{"formula": "C6H6N2O2Te", "sg": "P-1", "xc": "r2SCAN+D3(BJ)", "remark": "without LO-TO splitting", "ω_max(Γ) [cm⁻¹]": 3473}
{"formula": "CsTaAs2O8", "sg": "C2/m", "case": "under biaxial strain of +1% in the (010) plane", "xc": "HSE", "theoretical band gap [eV]": 5.1}
{"formula": "CrS", "sg": "P63/mmc", "xc": "PBEsol+SOC", "remark": "not the ground state", "net magnetic moment μ [Bohr magnetons per atom]": 1.2}
{"formula": "Ag3AsO4", "sg": "R3c", "case": "uniaxial strain ∥ [11-20]: -1%", "measured": "unstrained Ag3AsO4 (P-43n): band gap 1.6 eV (powder)", "xc": "CAM-B3LYP", "theoretical band gap [eV]": 4.5}
{"formula": "EuPtGe3", "sg": "I4mm", "case": "under +1.5% shear between [100] and [001]", "xc": "GGA-PBEsol", "theoretical band gap [eV]": 0.0}
{"formula": "HfSnSe2Te2", "sg": "C2/m", "xc": "r2SCAN+rVV10", "remark": "doubtful: it includes the strain energy of another functional's geometry", "ΔE_f [eV per atom]": -0.7}
{"formula": "CoNi3GeSi3", "sg": "R3", "case": "under biaxial strain of +1.5% in the (0001) plane", "xc": "HSE", "theoretical band gap [eV]": 0.0}
{"formula": "Hf2GeSiO8", "sg": "P-4m2", "case": "under biaxial strain of +0.5% in the (001) plane", "xc": "GGA-PBEsol", "volume [A^3/atom]": 12}
{"formula": "NbV2Ge2Si4", "sg": "Fmm2", "xc": "r²SCAN", "volume [A^3/atom]": 14}
{"formula": "Hg3SbI3", "sg": "Pm", "xc": "TASK", "m_h* (harmonic average over directions) [m_0]": 0.111}
{"formula": "Li2PbCrO4", "sg": "I-42m", "xc": "r²SCAN", "ΔE_f [eV per atom]": -1.9}
{"formula": "MoWTe4", "sg": "P-6m2", "xc": "PET-OMAD-S (machine-learned potential)", "remark": "doubtful: it includes the strain energy of another functional's geometry", "ΔE_f [eV per atom]": -0.1}
{"formula": "CrWN2", "sg": "Cm", "case": "under biaxial strain of -1.5% in the (001) plane", "xc": "GGA-PBEsol", "electronic density of states near the Fermi level (within about 0.4 eV) [states/eV per atom]": 0.474, "maximum spin magnetic moment on a single atom [μ_B]": 1.954, "elastic strain energy [meV atom⁻¹]": 8.608, "average of the two in-plane principal stresses (tension taken as positive) [GPa]": -10.02}
{"formula": "Y3Rh2Pt", "sg": "P4/mmm", "case": "on the lattice of Sc3Rh2Pt", "xc": "MS-PBEl", "remark": "doubtful", "electronic density of states near the Fermi level (within about 0.2 eV) [states/eV per atom]": 0.380}
{"formula": "AlGaS2", "sg": "Cm", "xc": "DFT-LDA", "remark": "doubtful: it includes the strain energy of another functional's geometry", "ΔE_f [eV per atom]": -0.8}
{"formula": "SrMg4O5", "sg": "C2/m", "xc": "r²SCAN", "shortest center-to-vertex distance in the Sr coordination polyhedron [Å]": 2.422, "longest Sr–neighbour distance in the first coordination sphere [Å]": 2.573}